gadolinium orthoniobate (GdNbO4) (C2/c), biaxially strained by +3% in the (001) plane
functional: HSE06
net magnetic moment: 1.17 μB/atom

Ir1 Mo1 (Pnma), uniaxially strained by -1% along [001]
functional: r²SCAN
volume: 14.7 Å³/atom
experiment: unstrained Ir1 Mo1 (Pmma): volume 14.64 Å³/atom (diffraction)

ordered Hf0.8Zr0.2Co (P4/mmm)
functional: PET-OMat-S (machine-learned potential)
shear modulus (Hill average): 56.57 GPa
Young's modulus (Hill average): 149.4 GPa
elastic constant C11: 221.2 GPa
elastic constant C12: 92.94 GPa
elastic constant C13: 99.03 GPa
elastic constant C33: 225.4 GPa

Hg1 S2 Se3 Zn4 (R3m), (10-10)-plane biaxial strain: -2.4%, cell clamped out of plane
functional: Stillinger-Weber (force field)
energy relative to the unstrained cell: 14.36 meV/atom
mean in-plane stress, positive in tension: -4.536 GPa

Ba6As3P (Cm)
functional: r²SCAN
hole mass (harmonic mean over directions): 0.385 m_e

La2Pt8P (Amm2)
functional: TPSS
density of states within about 0.4 eV of the Fermi level: 0.455 states/eV per atom

O8 S2 Tl1 V1 (C2/m)
functional: HSE06
calculated band gap: 2.79 eV

Co3 Fe3 Mn1 Pt1 (P4mm)
functional: LDA
remark: not the ground state; doubtful; without LO-TO splitting
highest zone-center phonon frequency: 282 cm-1

Mg2 O4 Pd1 (Cmmm)
functional: HSE06
calculated smallest direct gap: 3.514 eV
hole mass (harmonic mean over directions): 2.002 m_e

MnFeIr2Co2Pb2 (P-4m2)
functional: PET-OMat-S (machine-learned potential)
remark: without LO-TO splitting
highest zone-center phonon frequency: 195 cm-1

Al1 Ir1 Rh1 (Fmmm)
functional: SevenNet-0 (machine-learned potential)
lowest optical phonon at the zone centre (negative if imaginary): -121.3 cm⁻¹

Al6 Nb1 (C2/m), uniaxially strained by +1.6% along [001]
functional: PBEsol
volume: 16.5 Å³/atom

tellurium (Te) (P3_121), under +3.6% shear between [11-20] and [1-100]
functional: HSE06
calculated smallest direct gap: 0.985 eV
energy relative to the unstrained cell: 1.000 meV/atom
shear stress: 0.234 GPa
experiment: unstrained Te (P3121): band gap 0.32 eV (298 K)

MnPdO4 (C2/m)
functional: r2SCAN+D3(BJ)
calculated band gap: 1.27 eV

Ba1 Gd1 Mn4 O7 (Cmc2_1)
functional: PBE+U
lattice constant a: 6.459 Å
lattice constant b: 11.59 Å
lattice constant c: 10.73 Å

Ag5 Ti1 (P4/mmm)
functional: EAM (force field)
bulk modulus: 104 GPa